{"compound": "trigonal GaBP2", "space_group": "P3m1, #156", "system": "+1% [0001] uniaxial strain", "method": "DFT (PBE)", "total energy per atom referenced to zero strain [meV per atom]": 1.360, "stress along the uniaxial loading direction (positive for tension) [GPa]": 2.744}
{"compound": "trigonal Rb2ZnCuCl6", "space_group": "P-3m1, #164", "method": "hybrid DFT (HSE06)", "magnetic moment [μB per atom]": 0.10}
{"compound": "CoNi3Ge4", "space_group": "R3", "method": "BLYP", "N(E) within ~0.2 eV of EF [states/eV per atom]": 0.554}
{"compound": "Co3NiFe4", "space_group": "Im-3m", "method": "EAM (force field)", "Hill shear modulus [GPa]": 61.38, "VRH Young's modulus [GPa]": 164.6, "elastic tensor component C11 [GPa]": 199.8, "elastic tensor component C12 [GPa]": 158.8, "elastic tensor component C44 [GPa]": 122.7, "Poisson's ratio (Voigt–Reuss–Hill average)": 0.341}
{"compound": "gallium nitride", "system": "sheet", "method": "DFT (PBE)", "directionally averaged hole effective mass (harmonic mean) [m₀]": 1.238}
{"compound": "B8 iron(II) oxide", "system": "+1.5% [11-20] uniaxial strain", "method": "PET-OMat-S (machine-learned potential)", "remark": "doubtful: it relaxed to a cell whose proportions differ from the given one's by over 8%", "volume per atom [Å3/atom]": 10.8, "measured": "unstrained FeO (R-3m): volume 10.07 Å³/atom (8 K, diffraction)"}
{"compound": "rhombohedral RbKSn2O3", "space_group": "R-3m, #166", "system": "biaxial ε∥ = +0.5%, (0001) plane", "method": "SevenNet-0+D3(BJ) (machine-learned potential)", "volume per atom [Å3/atom]": 21.9}
{"compound": "orthorhombic InGa3As2Sb2", "space_group": "Cmm2, #35", "method": "DFT (PBE)", "longest In–X distance (X = first-shell neighbor) [Å]": 2.792}
{"compound": "tetragonal GeZrO3", "space_group": "I4/m, #87", "system": "at a pressure of 0.5 GPa", "method": "HSE06@PBE", "calculated energy band gap [eV]": 3.18}
{"compound": "hcp Al", "space_group": "P63/mmc", "system": "+0.5% biaxial strain in the (0001) plane", "method": "rVV10", "lowest optical phonon frequency at Γ (imaginary shown as negative) [cm-1]": 140.5}
{"compound": "orthorhombic Si3GeTa2", "space_group": "F222, #22", "method": "DFT (PBE)", "volume per atom [Å3/atom]": 16.5}
{"compound": "tetragonal vanadium pentasulfide", "space_group": "I4/mmm, #139", "method": "DFT (LDA)", "N(E) within ~0.2 eV of EF [states/eV per atom]": 0.680}
{"compound": "PtTe2", "space_group": "P-3m1", "method": "optB88-vdW", "resistivity–mean free path product in the basal plane [10⁻¹⁶ Ω m²]": 16.25, "ρλ along the c-axis [10⁻¹⁶ Ω m²]": 19.07}
{"compound": "tetragonal KNaSe", "space_group": "P4/nmm, #129", "method": "DFT (PBEsol)", "directionally averaged hole effective mass (harmonic mean) [m₀]": 2.450, "Hill shear modulus [GPa]": 10.89, "VRH Young's modulus [GPa]": 27.81, "elastic tensor component C11 [GPa]": 34.78, "elastic tensor component C12 [GPa]": 14.75}
{"compound": "tetragonal VMoSe5", "space_group": "I4mm, #107", "method": "DFT (PBEsol)", "N(E) within ~0.2 eV of EF [states/eV per atom]": 0.674}
{"compound": "orthorhombic Fe2OF3", "space_group": "Pmn21, #31", "method": "DFT (PBEsol)", "remark": "not the ground state", "calculated energy band gap [eV]": 0.00}
{"compound": "rhombohedral copper aluminum ditelluride", "space_group": "R-3m, #166", "method": "DFT (PBE)", "ρ [g cm⁻³]": 6.311, "average nearest-neighbour interatomic distance [Å]": 2.825, "a [Å]": 4.013, "c-axis lattice parameter [Å]": 19.57, "average nearest-neighbor distance at the 6-coordinate Cu site [Å]": 2.817, "measured": "CuAlTe2 (chalcopyrite, I-42d): density 5.5 g/cm³"}
{"compound": "trigonal Ga5AlN5P", "space_group": "P3m1, #156", "method": "DFT (PBEsol)", "a [Å]": 3.260, "c-axis lattice parameter [Å]": 16.22, "ρ [g cm⁻³]": 5.304, "average nearest-neighbour interatomic distance [Å]": 1.970}
{"compound": "tetragonal In2GaP3", "space_group": "I-4m2, #119", "method": "PET-MAD-S 1.6 (machine-learned potential)", "elastic tensor component C44 [GPa]": 49.47, "Poisson's ratio (Voigt–Reuss–Hill average)": 0.271, "theoretical Vickers hardness (Hv, empirical model) [GPa]": 5.589, "polycrystalline longitudinal elastic wave velocity vl [km/s]": 5.085, "transverse sound velocity vt of the polycrystalline aggregate [km/s]": 2.848, "Debye temperature (elastic) [K]": 328.1}
{"compound": "Sc3CoSi2Ge", "space_group": "Pnma", "method": "DFT (PBE)", "a [Å]": 11.66, "lattice parameter b [Å]": 4.023, "c-axis lattice parameter [Å]": 10.11}
{"compound": "vanadium diselenide", "system": "sheet", "method": "rVV10", "N(E) within ~0.2 eV of EF [states/eV per atom]": 0.513, "spin polarisation near the Fermi level [%]": 3.70, "maximum local spin moment [Bohr magnetons]": 0.859}
{"compound": "cubic Ni4CrGeO8", "space_group": "F-43m, #216", "method": "PBE+U", "magnetic moment [μB per atom]": 0.43}
{"compound": "cubic Mn3AlB", "space_group": "Pm-3m, #221", "system": "at a pressure of 10 GPa", "method": "DFT (PBE)", "volume per atom [Å3/atom]": 11.2}
{"compound": "GaAlP2", "space_group": "P3m1", "method": "DFT (PBE)", "a [Å]": 3.884, "c-axis lattice parameter [Å]": 12.77, "ρ [g cm⁻³]": 3.158, "average nearest-neighbour interatomic distance [Å]": 2.381, "minimum first-shell distance around Al [Å]": 2.379, "longest Al–X distance (X = first-shell neighbor) [Å]": 2.391}
{"compound": "HfIrSi2", "space_group": "Pmma", "method": "DFT (PBEsol)", "calculated energy band gap [eV]": 0.00}
{"compound": "monoclinic TiInN2", "space_group": "C2/m, #12", "system": "+1% [010] uniaxial strain", "method": "MACE-MPA-0 (machine-learned potential)", "total energy per atom referenced to zero strain [meV per atom]": 0.786, "stress along the uniaxial loading direction (positive for tension) [GPa]": 2.178}
{"compound": "orthorhombic titanium dioxide", "space_group": "Pnma, #62", "method": "Buckingham (force field)", "volume per atom [Å3/atom]": 17.1, "measured": "TiO2 (P42/mnm): volume 10.41 Å³/atom (diffraction)"}
{"compound": "trigonal HfZrBr3Cl3", "space_group": "P31m, #157", "system": "at a pressure of 1.5 GPa", "method": "PBE+D3(BJ)", "remark": "doubtful: the average over energy may be far from the value at the Fermi level itself, and can even change the other way", "N(E) within ~0.2 eV of EF [states/eV per atom]": 0.306}
{"compound": "rhombohedral InGaS3", "space_group": "R32, #155", "system": "biaxial ε∥ = +0.8%, (0001) plane", "method": "DFT (PBEsol)", "calculated energy band gap [eV]": 0.32, "measured": "unstrained InGaS3 (P61): band gap 2.73 eV (imaging spectroscopic ellipsometry)"}
{"compound": "CuAu-ordered InGaSb2", "system": "+2.4% uniaxial deformation along [100], cell otherwise fixed", "method": "MACE-MPA-0 (machine-learned potential)", "lowest optical phonon frequency at Γ (imaginary shown as negative) [cm-1]": 52.38}
{"compound": "rhombohedral Bi2MnFeO6", "space_group": "R3, #146", "method": "DFT (PBEsol)", "magnetic moment [μB per atom]": 0.70}
{"compound": "rhombohedral B2NP", "space_group": "R3m, #160", "system": "biaxial ε∥ = -0.8%, (0001) plane", "method": "DFT (LDA)", "lowest optical phonon frequency at Γ (imaginary shown as negative) [cm-1]": 294.4}